Calculated properties

Within HISS, La3Bi7 in Cmmm is found to have a computed band gap of 0.00 eV.
Within HSE06, the (100) face of ZrPd6Au2 in C2/m (16.8 Å film) is found to have a computed band gap of 0.00 eV.
HfZrPdS6 in P1 was studied in PBE0, where its computed band gap equals 2.07 eV.
Hf7TiMo2Ir6 in C2 was studied in PBEsol, where its computed band gap equals 0.00 eV.
Within PBEsol, the (001) face of CaMg4Pd2 in P42/mnm (11.0 Å film) is found to have a computed band gap of 0.00 eV.
Within HSE06, the (10-10) surface of Pt3Pd2Zn4 in P-3m1 (11.1 Å film) is found to have a computed band gap of 0.00 eV.
Within N12, the (11-20) face of BaCuSb in P63/mmc (4.5 Å film) is found to have a computed band gap of 0.94 eV.
Within HSE06, CuHg2AlS4 in I-4 is found to have a computed band gap of 1.43 eV.
Within PBEsol+DMFT, TiWRu6Al4 in Pmmm is found to have a computed band gap of 0.00 eV.
Within PBEsol, In4GaAs2N3 in C2/m is found to have a computed band gap of 0.00 eV.
Within HSE06, the (111) face of Zr6In2N in Fm-3m (20.6 Å film) is found to have a computed band gap of 0.00 eV.
Within r2SCAN, Zr4Se3S in I4mm is found to have a computed band gap of 0.00 eV.
The (10-10) face of ScS in P63/mmc (9.2 Å film) was studied in HISS, where its computed band gap equals 0.00 eV. Experimentally, bulk ScS (Fm-3m) has a band gap of 0 eV (metallic, no gap).
The (11-20) face of Ca5Mg in P-6m2 (3.8 Å film) was studied in PBEsol, where its computed band gap equals 0.00 eV.
Within r2SCAN+D3(BJ)-ATM, Ce2N2Se in P-3m1 is found to have a computed band gap of 1.15 eV.
Within PBEsol, the (100) face of Na2TlNbO4 in I-42m (11.8 Å film) is found to have a computed band gap of 2.82 eV.
CdSnWO6 in P42nm was studied in HISS, where its computed band gap equals 4.47 eV.
The (010) surface of Cs2SrSn2Se4 in C2/m (6.3 Å film) was studied in HISS (remark: doubtful: the cells may differ in a second way, such as a distortion that only some of them made, so their differences needn't come from the stated change), where its computed band gap equals 2.52 eV.
A 2D form of Bi4Sb2SeTe8 in Cm (1 layer) was studied in r2SCAN+D3(BJ), where its computed band gap equals 1.03 eV.
The (100) face of BaMnIrAs2 in I-4m2 (3.9 Å film) was studied in PBEsol+DMFT (remark: not the ground state), where its computed band gap equals 0.00 eV.
Within PBEsol+SOC, the (100) face of LaScIn in P4/nmm (9.4 Å film) is found to have a computed band gap of 0.00 eV.
In2AsSb in C2/m was studied in LDA, where its computed band gap equals 0.00 eV. Experimentally, InAs0.50Sb0.50 (alloy, zinc blende, F-43m) has a band gap of 0.11 eV (film, 5 K, magneto-infrared transmission).
The (010) face of Ti2N2O in Cmc21 (12.0 Å film) was studied in LDA, where its computed band gap equals 1.95 eV.
The (100) face of TlInF3 in I4/mmm (8.6 Å film) was studied in HSE06, where its computed band gap equals 3.54 eV.